[r2SCAN+rVV10] Bi2AsS2 (C2/m): exfoliation energy = 39.0 meV/Å², exfoliation energy = 185 meV/atom, layer ionisation energy = 4.13 eV
[r2SCAN with HSE06 band edges] MgGa2SiAs4 (#121), antisite gallium on the magnesium sublattice: transition level above valence band (+1/0) = 1.54 eV, transition level below conduction band (+1/0) = 0.01 eV
[r2SCAN+rVV10] ZrTi2Te6 (#162): formation energy = -0.9 eV/atom
[r2SCAN+rVV10 with HSE06 band edges] CdSe (#186), arsenic atom occupying a selenium lattice site, crystallographic site 2a located at 0, 0, 0.19 (remark: further charges may be stable): transition level above valence band (0/-1) = 0.81 eV, transition level below conduction band (0/-1) = 0.74 eV
[r2SCAN+rVV10] Co(C10H8N2)(C2O4) (#5): exfoliation energy = 14.3 meV/Å², exfoliation energy = 32 meV/atom, layer ionisation energy = 4.24 eV, layer electron affinity = 3.20 eV
[r2SCAN+rVV10] Sn2(SO4)F2·H2O (P21/c): volume = 13 Å³/atom [observed: volume = 13.54 Å³/atom (diffraction)]
[DFT-r2SCAN] Sr2GaTaO6 (#87), (101) face, terminated by half a layer of Ga, with O beneath: surface energy = 1.6 J/m2
[DFT-r2SCAN] FeNi2Rh (#123), (111) face, FeNi2Rh-terminated, with FeNi2Rh beneath: outer atoms move out from slab middle (Fe) = -0.07 Å, outer atoms move out from slab middle (Ni) = -0.07 Å, outer atoms move out from slab middle (Rh) = 0.00 Å
[PBE0] bixbyite In2O3 (Ia-3), W on In's site (remark: at or just beyond a band edge in HSE06): transition level above valence band (+3/+2) = 3.00 eV, transition level below conduction band (+3/+2) = 0.31 eV
[r2SCAN+rVV10] Ag2HgSnTe2S2 (#5), hole trapped by its own lattice distortion (remark: no self-trapped carrier was found): trapping energy = 0.00 eV
[r2SCAN with HSE06 band edges] C (#227), zinc at an interstitial site, growth conditions giving the lowest defect formation energy: formation energy with Fermi level at valence band top (charge +2) = 16.01 eV, formation energy with Fermi level at valence band top (charge +1) = 17.67 eV, formation energy with Fermi level at valence band top (charge 0) = 20.71 eV, formation energy with Fermi level at valence band top (charge -1) = 24.37 eV, formation energy with Fermi level at valence band top (charge -2) = 29.80 eV
[r2SCAN with HSE06 band edges] AgBiSCl2 (#63), nitrogen atom occupying a sulfur lattice site: transition level above valence band (0/-1) = 0.64 eV, transition level below conduction band (0/-1) = 1.32 eV
[r2SCAN+rVV10] PbSnTe2 (#123), (001) face, PbTe-terminated, with SnTe beneath, from the bulk band edges: ionization potential = 3.6 eV
[DFT-HSE06] fibrous red phosphorus (P), substitutional germanium dopant, 2i site at (0.29, 0.37, 0.33): transition level above valence band (+1/0) = 0.44 eV, transition level below conduction band (+1/0) = 1.90 eV, transition level above valence band (0/-1) = 1.11 eV, transition level below conduction band (0/-1) = 1.24 eV
[DFT-HSE06] Bi1.5Sb0.5MgO6 (P42/mnm), random alloy: calculated band gap = 1.3 eV
[r2SCAN with HSE06 band edges] MgB2C2 (#64), samarium atom occupying a magnesium lattice site, 8f site at (0, 0.22, 0.49), most favorable growth conditions for the defect: formation energy with Fermi level at valence band top (charge +1) = -0.12 eV, formation energy with Fermi level at valence band top (charge 0) = 1.26 eV